Simulation summary

GW (G0W0@PBE) predicts that quartz (SiO$_{2}$) in P3$_{2}$21 (-1.5% equibiaxial strain in (0001)) has a calculated electronic band gap of 8.8 eV. In experiments on unstrained SiO2 (quartz, P3121), the band gap is 9.0 eV (approximate).
PBE gives VWO$_{4}$ in P2$_{1}$/c (+1.6% equibiaxial strain in (010)) a calculated electronic band gap of 0.0 eV.
PBEsol predicts that Nb$_{2}$MoN$_{3}$ in Immm has a calculated electronic band gap of 0.0 eV.
LAK predicts that ordered PbS$_{0.25}$Se$_{0.25}$Te$_{0.5}$ in C2/m has a calculated electronic band gap of 1.0 eV.
GW (G0W0@PBE) predicts that HfZrO4 in Pmmn (+1% uniaxial strain along [010]) has a calculated electronic band gap of 5.7 eV.
PBEsol gives Cd$_{5}$MgS$_{6}$ in P3m1 a calculated electronic band gap of 1.3 eV.
HSEsol gives ZrSSe in P3m1 a calculated electronic band gap of 1.1 eV. As measured, ZrSSe (alloy, P-3m1) has a band gap of 1.32 eV (optical absorption).
LDA gives PtPdTi$_{2}$GeSi in Pmm2 a calculated electronic band gap of 0.8 eV.
LDA gives V$_{2}$O$_{5}$ in Pmmn (uniaxially strained by +2% along [100], zero transverse strain) a calculated electronic band gap of 1.2 eV. When V2O5 (Pmmn) is measured, the band gap is 2.17 eV (n-type, bulk oxide).
HSE06@PBE gives Cd$_{2}$MgS$_{3}$ in P6$_{3}$mc a calculated electronic band gap of 2.6 eV.
HSE06@PBE predicts that alpha-Zn$_{3}$P$_{2}$ in P4$_{2}$/nmc has a calculated electronic band gap of 1.0 eV. In experiments on Zn3P2 (P42/nmc), the band gap is 1.5 eV (tetragonal, direct).
r2SCAN gives TiGeSi$_{2}$O$_{8}$ in P3m1 (at 15 GPa) a calculated electronic band gap of 5.2 eV.
MS2 gives Ca$_{4}$SeTe$_{3}$ in P-4m2 a calculated electronic band gap of 3.0 eV.
PBE0@PBE gives ZrSi$_{2}$N$_{4}$ in Pm a calculated electronic band gap of 4.2 eV.
HSE06@PBE predicts that InYB$_{2}$N$_{4}$ in Cm has a calculated electronic band gap of 1.9 eV.
PBEsol gives orthorhombic BaH$_{2}$ a calculated electronic band gap of 2.5 eV.
r2SCAN gives Ni3Au2Cd3 in Pmmm (-0.8% biaxial strain in the (001) plane) a calculated electronic band gap of 0.0 eV.
PBE predicts that monoclinic HfO$_{2}$ has a calculated electronic band gap of 4.1 eV. In the lab, it shows a band gap of 5.7 eV (monoclinic).
GW (G0W0@PBE) predicts that TiZr$_{2}$HfO$_{8}$ in P2 (+2.25% shear deformation between [010] and [001]) has a calculated electronic band gap of 4.7 eV.
PBEsol+D3 predicts that AlGaN$_{2}$ in P3m1 (P3m1 chemical order, 17% hetero-pairs) has a calculated electronic band gap of 2.7 eV.
PBE gives HgK$_{4}$CS in R3m (+2% equibiaxial strain in (0001)) (remark: doubtful: the gap is so narrow that the bands may be crossed or inverted) a calculated electronic band gap of 0.1 eV.
HSE06 predicts that Sn$_{2}$Si$_{3}$Ge$_{5}$ in R3m (under uniaxial strain of +1.5% in the [0001] direction) (remark: doubtful: the step to a band edge, which was taken from another method's bands, may not hold here) has a calculated electronic band gap of 0.0 eV.
AM05 predicts that Ru2Co2NiSi10 in R3m has a calculated electronic band gap of 0.0 eV.
PBEsol gives TaVO$_{4}$ in Cmc2$_{1}$ a calculated electronic band gap of 0.2 eV.
r2SCAN+rVV10 gives SbNbN$_{2}$Cl$_{2}$ in R3m (+4.5% shear deformation between [1-100] and [0001]) a calculated electronic band gap of 0.0 eV.
LDA predicts that Ga3PAsSb in P3m1 (-0.75% biaxial strain in the (0001) plane) has a calculated electronic band gap of 0.0 eV.
HSEsol predicts that wurtzite SiGe in P63mc has a calculated electronic band gap of 1.0 eV. Experimentally, Si0.5Ge0.5 (alloy, amorphous) has an optical gap of 1.43 eV (film, hydrogenated a-Si,Ge:H, about 50 at.% Ge, magnetron sputtered, Tauc plot).
GLLB-SC predicts that HfTi3O8 in P2 has a calculated electronic band gap of 4.9 eV.
PBEsol gives Ru$_{2}$CaSrO$_{6}$ in Imm2 (uniaxially strained by +1.5% along [100], zero transverse strain) a calculated electronic band gap of 0.0 eV.
HSE06@PBE gives GeSn$_{2}$N$_{4}$ in Pm a calculated electronic band gap of 1.6 eV.
r2SCAN gives AlRuLa$_{2}$O$_{6}$ in R-3 (uniaxially strained by -1.5% along [0001], zero transverse strain) a calculated electronic band gap of 0.0 eV.
PBEsol gives AlYO$_{3}$ in R-3c (+1% (0001) biaxial strain, out-of-plane dimension fixed) a calculated electronic band gap of 4.9 eV.